moly disulfide (MoS₂), 2D sheet, +1.6% in-plane uniaxial strain perpendicular to the shortest lattice vector / DFT-PBE / calculated energy gap: 1.5 eV
NiFe₃B₂ [Fmm2, orthorhombic], +1.2% [100]/[010] shear strain / DFT-PBE / magnetic moment per atom: 1.1 Bohr magnetons per atom
ordered Sn₀.₅Si₀.₂₅Ge₀.₂₅O₂ [Pmmm, orthorhombic], [100] axis strained uniaxially by +1% / HSE06@PBE / calculated energy gap: 2.9 eV
Hf₂CN [C2, monoclinic], +2.25% (001) biaxial strain / DFT-PBE / unit-cell parameter a: 5.761 Å / b-axis lattice constant: 9.978 Å / cell parameter along the c axis: 5.586 Å / volumetric mass density: 12.66 g/cc / mean distance to the closest neighbouring atom: 2.308 Å / shortest C–neighbor distance in the first coordination shell: 2.300 Å
BaSrIrO4 [I4mm], -1.2% biaxial strain in the (001) plane / DFT-PBEsol / density of states within about 0.2 eV of the Fermi energy: 0.502 states/eV per atom / E_strained − E_unstrained: 4.482 meV atom⁻¹ / average in-plane stress (tensile positive): -4.366 GPa
ordered W₀.₅Mo₀.₅Se₂ [P6̄m2, hexagonal], -1.5% (0001) biaxial strain / GFN1-xTB (tight binding) (remark: without LO-TO splitting) / top zone-centre optical mode: 311 1/cm
Sn5Ge3Si2 [Cm], +0.5% biaxial strain in the (001) plane / DFT-PBE / E_strained − E_unstrained: 0.341 meV atom⁻¹ / average in-plane stress (tensile positive): 0.458 GPa
ordered In₀.₇₅Al₀.₂₅P₀.₅As₀.₅ [Cm, monoclinic], +4.5% (100) biaxial strain, out-of-plane dimension fixed / DFT-PBEsol / mean distance to the closest neighbouring atom: 2.554 Å / shortest In–neighbor distance in the first coordination shell: 2.598 Å / longest In bond length in the first coordination shell: 2.708 Å
51R-carborundum [R3m, rhombohedral], +1.5% strain along [0001], no Poisson relaxation / DFT-r2SCAN / conduction-band effective mass: 0.48 m0; vs experiment: unstrained SiC (phase not stated): electron mass 0.6 m_e
zinc-blende indium monophosphide, [001] axis strained uniaxially by +0.8% / GW (G0W0 from PBE) / calculated energy gap: 1.1 eV; vs experiment: unstrained InP (cubic (-43m), F-43m): band gap 1.35 eV
Ga2PAs [P3m1], on the lattice of In2PAs / DFT-PBEsol (remark: without LO-TO splitting) / top zone-centre optical mode: 281 1/cm
PtZrS₄ [P2/m, monoclinic] / PBE0 / calculated Eg^dir: 2.421 eV
Sn₄Ni₄CuAg₇ [Pm, monoclinic], +1% (010) biaxial strain / DFT (LDA) / calculated energy gap: 0.0 eV
InBSb₂ [R3m, rhombohedral] / PET-OMAD-S (machine-learned potential) (remark: without LO-TO splitting) / top zone-centre optical mode: 517 1/cm
Mg₂PCl [R3m, rhombohedral] / GW (G0W0 from PBEsol) / calculated Eg^dir: 1.161 eV
Ti₃SrBa₂O₉ [Cmmm, orthorhombic], P = 20 GPa / AM05+U / calculated Eg^dir: 2.379 eV
cubic germanium(II) telluride [Fm3̄m, cubic] / DFT-PBEsol / atomic volume: 26 Å³ per atom; vs experiment: volume 26.81 Å³/atom (diffraction)
Cs₂Rb₂PBr [R3̄m, rhombohedral], lattice parameters set to Rb₂Cs₂PCl values / DFT-PBE / mean distance to the closest neighbouring atom: 3.452 Å / mean bond length between the Br site and its 8 nearest neighbours: 3.771 Å
ordered InTe₀.₅Se₀.₅ [P6̄m2, hexagonal] / DFT-r2SCAN / calculated energy gap: 0.4 eV
half-Heusler FeTaSb [F4̄3m, cubic] / DFT-r2SCAN / E_f: -0.2 eV atom⁻¹
SnZrTe [P4/nmm, tetragonal] / DFT (LDA) / density of states within about 0.2 eV of the Fermi energy: 0.263 states/eV per atom / shear modulus (VRH average): 64.77 GPa / Young's modulus (Voigt–Reuss–Hill average): 159.1 GPa / elastic stiffness coefficient c11: 164.6 GPa / elastic stiffness coefficient c12: 75.19 GPa / elastic stiffness coefficient c13: 51.50 GPa
α-manganous sulfate / DFT (LDA) / conduction-band effective mass: 1.85 m0
Hf2CoNi3Si4 [C222], -0.75% biaxial strain in the (100) plane / DFT-PBE / magnetic moment per atom: 0.1 Bohr magnetons per atom
ordered Ge₀.₅Si₀.₅SSe [C2, monoclinic] / GW (G0W0 from PBEsol) / calculated energy gap: 2.7 eV
CuRh [Pmmn, orthorhombic] / PET-OMat-S (machine-learned potential) / E − E(P6̄m2 ordering): -26.38 meV atom⁻¹
Li2MgZrO4 [I-4m2], -0.8% uniaxial strain along [001] / PET-MAD-S 1.6 (machine-learned potential) / lowest zone-center optical phonon frequency (negative if imaginary): -84.47 1/cm
rutile niobium(IV) oxide / AM05 / atomic volume: 12 Å³ per atom; vs experiment: NbO2 (I41/a): volume 11.69 Å³/atom (diffraction)
spinel trigermanium tetranitride / DFT-PBE / E_f: 0.1 eV atom⁻¹; vs experiment: Ge3N4 (phase not stated): formation enthalpy -15.1 kcal/mol (298 K)
HfAl₂PbO₆ [I4̄2m, tetragonal] / DFT-r2SCAN / conduction-band effective mass: 1.01 m0
ordered Mg₀.₂Hg₀.₄Zn₀.₄O [C2/m, monoclinic] / PW91 / density of states within about 0.2 eV of the Fermi energy: 0.104 states/eV per atom
Sb₂B₃N₅ [R3m, rhombohedral], +2% strain along [0001], no Poisson relaxation / LAK / density of states within about 0.2 eV of the Fermi energy: 0.301 states/eV per atom
Ge₃C [P6₃mc, hexagonal] / DFT-PBEsol / volumetric mass density: 5.580 g/cc / mean distance to the closest neighbouring atom: 2.130 Å / unit-cell parameter a: 3.593 Å / cell parameter along the c axis: 12.24 Å / mean bond length between the C site and its 4 nearest neighbours: 2.115 Å